{"formula": "In5BP2As4", "sg": "#99", "xc": "MACE-MPA-0 (machine-learned potential)", "remark": "without LO-TO splitting", "highest optical phonon frequency at Γ [cm^-1]": 760}
{"formula": "Ag8In3Sb", "sg": "#160", "xc": "PET-MAD-S 1.6 (machine-learned potential)", "remark": "without LO-TO splitting", "highest optical phonon frequency at Γ [cm^-1]": 227}
{"formula": "Mo2RhS2Se4", "sg": "#156", "xc": "r²SCAN+rVV10", "remark": "without LO-TO splitting", "highest optical phonon frequency at Γ [cm^-1]": 353}
{"formula": "C10H2CuF12O4", "sg": "#2", "case": "at 4 gigapascals", "xc": "optPBE-vdW", "remark": "without LO-TO splitting", "highest optical phonon frequency at Γ [cm^-1]": 3233}
{"formula": "CrNi3Al2", "sg": "#65", "xc": "SevenNet-0 (machine-learned potential)", "remark": "without LO-TO splitting", "highest optical phonon frequency at Γ [cm^-1]": 342}
{"formula": "RhPdBi", "sg": "P4/nmm", "xc": "SevenNet-l3i5 (machine-learned potential)", "remark": "without LO-TO splitting", "highest optical phonon frequency at Γ [cm^-1]": 163}
{"formula": "Cu2Au3Sb", "sg": "Cmmm", "xc": "DFT-r2SCAN", "remark": "without LO-TO splitting", "highest optical phonon frequency at Γ [cm^-1]": 142}
{"formula": "Li2HCl", "sg": "#166", "case": "+1% (0001) biaxial strain", "xc": "DFT-PBEsol", "remark": "without LO-TO splitting", "highest optical phonon frequency at Γ [cm^-1]": 744}
{"formula": "In3Al4AsBi6", "sg": "#160", "xc": "PET-OMAD-S (machine-learned potential)", "remark": "without LO-TO splitting", "highest optical phonon frequency at Γ [cm^-1]": 294}
{"formula": "HgZn3S3Te", "sg": "R3m", "xc": "PET-OMat-S (machine-learned potential)", "remark": "without LO-TO splitting", "highest optical phonon frequency at Γ [cm^-1]": 311}
{"formula": "AgAl2S4", "sg": "P-42m", "xc": "DFT (LDA)", "remark": "without LO-TO splitting", "highest optical phonon frequency at Γ [cm^-1]": 461}
{"formula": "Y3Fe5O12", "sg": "Ia-3d", "xc": "SevenNet-0 (machine-learned potential)", "remark": "without LO-TO splitting", "highest optical phonon frequency at Γ [cm^-1]": 712, "experiment": "highest zone-centre phonon 739 cm⁻¹ (single crystal, polarised Raman scattering)"}
{"formula": "MoIr3Ni2", "sg": "#12", "xc": "MACE-MPA-0 (machine-learned potential)", "remark": "without LO-TO splitting", "highest optical phonon frequency at Γ [cm^-1]": 201}
{"formula": "Cd6HgS3Te4", "sg": "#160", "xc": "Stillinger-Weber (force field)", "remark": "without LO-TO splitting", "highest optical phonon frequency at Γ [cm^-1]": 349}
{"formula": "MoPtB2", "sg": "Pnma", "xc": "SevenNet-l3i5 (machine-learned potential)", "remark": "without LO-TO splitting", "highest optical phonon frequency at Γ [cm^-1]": 787}
{"formula": "SrLa4Mg", "sg": "#123", "xc": "MACE-MPA-0 (machine-learned potential)", "remark": "without LO-TO splitting", "highest optical phonon frequency at Γ [cm^-1]": 194}
{"formula": "CoCu3", "sg": "#65", "xc": "DFT (LDA)", "remark": "without LO-TO splitting", "highest optical phonon frequency at Γ [cm^-1]": 292}
{"formula": "Rb2SiSb2", "sg": "#72", "xc": "DFT-PBEsol", "remark": "without LO-TO splitting", "highest optical phonon frequency at Γ [cm^-1]": 356}
{"formula": "Zn2Si2Bi3Sb", "sg": "C2", "xc": "DFT-r2SCAN", "remark": "without LO-TO splitting", "highest optical phonon frequency at Γ [cm^-1]": 315}
{"formula": "TaCu", "sg": "#11", "xc": "PET-OMat-S (machine-learned potential)", "remark": "without LO-TO splitting", "highest optical phonon frequency at Γ [cm^-1]": 239}
{"formula": "ReCoSi", "sg": "P-62m", "xc": "MACE-MPA-0 (machine-learned potential)", "remark": "without LO-TO splitting", "highest optical phonon frequency at Γ [cm^-1]": 395}
{"formula": "MgTi3Fe4", "sg": "#166", "xc": "SevenNet-0 (machine-learned potential)", "remark": "without LO-TO splitting", "highest optical phonon frequency at Γ [cm^-1]": 321}
{"formula": "HfTa", "sg": "#221", "case": "(001) plane strained biaxially by -2.25%, remaining dimensions unchanged", "xc": "HSEsol", "remark": "without LO-TO splitting", "highest optical phonon frequency at Γ [cm^-1]": 150}
{"formula": "NbNiAs", "sg": "#189", "xc": "DFT-r2SCAN", "remark": "without LO-TO splitting", "highest optical phonon frequency at Γ [cm^-1]": 291}
{"formula": "RuPtNiAl", "sg": "#216", "xc": "DFT-r2SCAN", "remark": "without LO-TO splitting", "highest optical phonon frequency at Γ [cm^-1]": 267}
{"formula": "C11H6ClO3P", "sg": "#2", "case": "at 1.5 gigapascals", "xc": "PET-MAD-S 1.6+D3(BJ) (machine-learned potential)", "remark": "without LO-TO splitting", "highest optical phonon frequency at Γ [cm^-1]": 3271}
{"formula": "CrRh6Au", "sg": "#123", "xc": "SevenNet-l3i5 (machine-learned potential)", "remark": "without LO-TO splitting", "highest optical phonon frequency at Γ [cm^-1]": 216}
{"formula": "Ba2BiTaO6", "sg": "#148", "xc": "DFT-PBEsol", "remark": "without LO-TO splitting", "highest optical phonon frequency at Γ [cm^-1]": 763}
{"formula": "Co4ZnAl3", "sg": "#123", "xc": "DFT-HSE06", "remark": "without LO-TO splitting", "highest optical phonon frequency at Γ [cm^-1]": 436}
{"formula": "Ag2SiTe3", "sg": "#44", "xc": "MACE-MPA-0 (machine-learned potential)", "remark": "without LO-TO splitting", "highest optical phonon frequency at Γ [cm^-1]": 320}
{"formula": "IrNi11", "sg": "P-62m", "xc": "SevenNet-l3i5 (machine-learned potential)", "remark": "without LO-TO splitting", "highest optical phonon frequency at Γ [cm^-1]": 297}
{"formula": "Ag2Sb2MnTe6", "sg": "C2/m", "xc": "DFT-PBEsol", "remark": "without LO-TO splitting", "highest optical phonon frequency at Γ [cm^-1]": 212}